Task: estimate the PBE result for trigonal Al$_{2}$F$_{9}$In in P-3m1.
Answer: average volume per atom 14.1 Å^3/atom

Task: estimate the MACE-MPA-0+D3(BJ) (machine-learned potential) result for monoclinic S$_{4}$SnZr in P2/m.
Answer: average volume per atom 22.4 Å^3/atom

Task: estimate the PBEsol result for monoclinic BiGaRu$_{2}$ in P2$_{1}$.
Answer: average volume per atom 16.4 Å^3/atom

Q: What does PET-OMat-S (machine-learned potential) give for Ga4Sb2AsP in P-42m?
A: The average volume per atom is 26.1 Å^3/atom.

Q: What does PET-OMAD-S+D3(BJ) (machine-learned potential) give for orthorhombic MoSTe$_{3}$W in Pmn2$_{1}$?
A: The average volume per atom is 21.5 Å^3/atom.

Task: estimate the MS2 result for rock-salt HfN in Fm-3m.
Answer: average volume per atom 11.3 Å^3/atom
Experiment gives it a volume of 11.53 Å³/atom (diffraction).

Q: What does PBE give for orthorhombic Cd$_{3}$HgMgTe$_{5}$ in Imm2?
A: The average volume per atom is 36.0 Å^3/atom.

Q: What does revPBE give for L12 AuCu$_{3}$?
A: The average volume per atom is 13.9 Å^3/atom.
As measured, AuCu3 (Pm-3m) has a volume of 13.08 Å³/atom (diffraction).

Q: What does MACE-MPA-0+D3(BJ) (machine-learned potential) give for monoclinic ordered W$_{0.5}$Mo$_{0.5}$S$_{2}$ in C2/m?
A: The average volume per atom is 18.0 Å^3/atom.

Task: estimate the PW91 result for orthorhombic Ca$_{2}$O$_{5}$STi$_{2}$ in Amm2.
Answer: average volume per atom 14.3 Å^3/atom

Q: What does LDA give for CdI2-type hafnium diselenide?
A: The average volume per atom is 23.2 Å^3/atom.

Q: What does SevenNet-l3i5 (machine-learned potential) give for rhombohedral La$_{3}$Pd$_{2}$ in R-3?
A: The average volume per atom is 28.3 Å^3/atom.